With r²SCAN, we obtain for AgB2S4O16 (P-1) a mean electron effective mass of 17.00 electron masses.

With r²SCAN, we obtain for BaAgMgF7 (P2_1/c, monoclinic) a nearest neighbours (Mg–F) of 1.90 Å, a nearest neighbours (Ag–F) of 2.04 Å and a nearest neighbours (Ba–F) of 2.61 Å.

With r²SCAN, we obtain for La2Ga2Sn (Cmcm, orthorhombic) a states at the Fermi level per eV per atom of its element (La 5d) of 0.56, a states at the Fermi level per eV per atom of its element (La 4f) of 0.047, a states at the Fermi level per eV per atom of its element (Ga 4s) of 0.010, a states at the Fermi level per eV per atom of its element (Ga 4p) of 0.19, a states at the Fermi level per eV per atom of its element (Sn 5s) of 0.005 and a states at the Fermi level per eV per atom of its element (Sn 5p) of 0.097.

With r²SCAN+U, we obtain for Ti2O3 (C2/m, monoclinic) a mean Bader charge (Ti) of 2.03 e and a mean Bader charge (O) of -1.35 e.

Calculations on La3Au2Zn2Si4 (Immm, orthorhombic) with r²SCAN yield a mean Bader basin volume (La) of 22.0 Å³, a mean Bader basin volume (Au) of 26.9 Å³, a mean Bader basin volume (Zn) of 15.7 Å³ and a mean Bader basin volume (Si) of 20.4 Å³.

Calculations on Y2Sc2C (P-3m1) with r²SCAN yield an electrons per atom (filled shells, Y 4d) of 2.1, a band centre from the Fermi level (filled shells, Y 4d) of -0.79 eV, an electrons per atom (filled shells, Sc 3d) of 1.6, a band centre from the Fermi level (filled shells, Sc 3d) of -1.83 eV, an electrons per atom (filled shells, C 2p) of 3.5 and a band centre from the Fermi level (filled shells, C 2p) of -2.25 eV.

Calculations on Y4PdGe3 (Pmm2) with r²SCAN yield a permittivity at 633 nm (ε1) of 1.4 and a permittivity at 633 nm (ε2) of 16.

Calculations on alpha-CsPbI3 with r²SCAN+rVV10 yield a shear modulus of 8.6 GPa, a Young's modulus of 22.2 GPa, a Poisson ratio of 0.30, a density of 4.86 g/cm³, a hydrostatic bulk modulus of 18.2 GPa and a universal anisotropy index of 3.2. Experimentally, CsPbI3 (Pnma) has a bulk modulus of 14 GPa (powder, synchrotron XRD in a diamond anvil cell).

Calculations on RaHg4F12 (Im-3m, cubic) with HSE yield a theoretical band gap of 0.00 eV.

With r²SCAN with spin–orbit coupling, we obtain for CaBeB2O5 (P2_1/c, monoclinic) a valence spin splitting of 0.00 meV, a valence spin splitting coefficient α of 0.00 eV Å, a conduction spin splitting of 0.00 meV and a conduction spin splitting coefficient α of 0.00 eV Å.

Calculations on Y6PdZn (I4/mmm, tetragonal) with r²SCAN yield a bulk modulus of 51 GPa.

With r²SCAN, we obtain for Pd5CuZn6 (Cmmm, orthorhombic) a nearest neighbours (Pd–Zn) of 2.60 Å and a nearest neighbours (Cu–Zn) of 2.63 Å.

Calculations on Y2MgRuC (P4/mmm, tetragonal) with r²SCAN yield an interband ε2 (3 eV) of 9.7 and an interband ε2 (5 eV) of 5.9.

With r²SCAN+U, we obtain for CoPtO2 (R-3m, rhombohedral) a states at the Fermi level per eV per atom of its element (Co 3d) of 0.010, a states at the Fermi level per eV per atom of its element (Pt 5d) of 0.29 and a states at the Fermi level per eV per atom of its element (O 2p) of 0.009.

With r²SCAN, we obtain for Cr3GeC2 (P63/mmc) a bulk modulus of 151 GPa.

Calculations on C26H22N4O6 (P-1, triclinic) with r²SCAN+rVV10 yield a mean electron effective mass of 10.00 electron masses.